When CrV5 (space group P4/mmm) is calculated with PET-OMat-S (machine-learned potential) (remark: doubtful: the cell is unstable against strain in DFT), the bulk modulus B0 is 178 GPa. When LaLi2AgP2 (space group P-3m1) is calculated with DFT-HSE06, the lattice constant a is 4.270 Å, the c-axis length is 6.878 Å, the density is 4.933 g cm⁻³, the ⟨dNN⟩ is 2.656 Å, the min. P–1NN distance is 2.565 Å and the largest P–ligand distance in the first coordination shell is 3.030 Å. When InSc2YN4 (space group I-4m2) (under biaxial strain of -2.4% in the (001) plane) is calculated with PBEsol on HSE06 bands + spin-orbit coupling, the μn (directional avg., T = 300 K) is 289.8 cm² V⁻¹ s⁻¹, the average electron mobility in the strained plane at 300 K is 404.1 cm² V⁻¹ s⁻¹, the 300 K electron mobility, perpendicular to the plane of strain is 61.10 cm² V⁻¹ s⁻¹, the one-third of the trace of the hole mobility tensor at 300 K is 127.0 cm² V⁻¹ s⁻¹, the mean in-plane hole mobility at 300 K (plane of strain) is 189.8 cm² V⁻¹ s⁻¹ and the mobility of holes along the normal to the strained plane at T = 300 K is 1.400 cm² V⁻¹ s⁻¹. We ran DFT (LDA) on PNSe (space group I212121) and found that its bulk modulus B0 is 33 GPa. When Pb3S2Se (space group Immm) is calculated with DFT-PBEsol, the heat of formation is -0.54 eV atom⁻¹. When Mg2ZnSTe2 (space group Imm2) is calculated with DFT-PBEsol, the bulk modulus B0 is 46 GPa. We ran DFT (LDA) on GaTi2 (space group Immm) (remark: doubtful: it includes the strain energy of another functional's geometry) and found that its heat of formation is -0.40 eV atom⁻¹. When GaTi2 (P63/mmc) is measured, the formation enthalpy is -117 kJ/mol (powder, 298 K, direct synthesis calorimetry). When Zr4Si2CN (space group P-3m1) is calculated with DFT-PBEsol (remark: without LO-TO splitting), the top zone-centre optical mode is 575 1/cm. We ran DFT-PBEsol on V2MgO6 (space group C2/m) (remark: doubtful: this method may have relaxed the cell to another structure than the given one; without LO-TO splitting) and found that its top zone-centre optical mode is 1002 1/cm. When it is measured, the highest zone-centre phonon is 925 cm⁻¹ (powder, Raman). When W4Se5Te3 (space group P3m1) (+2% uniaxial strain along [1-100]) is calculated with r2SCAN+rVV10, the calculated minimum direct energy gap is 0.477 eV. We ran DFT-HSE06 on Ni2CuAl3 (space group Cmmm) (at 5 GPa) and found that its mean atomic volume is 11.8 Å³ per atom. When YZrIr2Al (space group I-4m2) (+1.2% uniaxial strain along [001]) is calculated with DFT-HSE06, the lowest zone-center optical phonon frequency (negative if imaginary) is 88.29 1/cm. We ran DFT-PBEsol on ordered GaP0.8Sb0.2 (space group I-4m2) (remark: doubtful) and found that its ε(0) is 14.3. We ran DFT-r2SCAN on AlNb (space group P4/nmm) and found that its density is 5.759 g cm⁻³, its ⟨dNN⟩ is 2.777 Å, its lattice constant a is 3.435 Å, its c-axis length is 5.859 Å and its average distance from the Nb site to its 14 nearest neighbors is 3.013 Å. We ran optB88-vdW on CuLaGe2Si (space group I4mm) and found that its mean atomic volume is 19.6 Å³ per atom. When Ga3Cu2 (space group P-3m1) (+1.5% strain applied along the [0001] axis) is calculated with DFT-PBEsol (remark: without LO-TO splitting), the top zone-centre optical mode is 214 1/cm.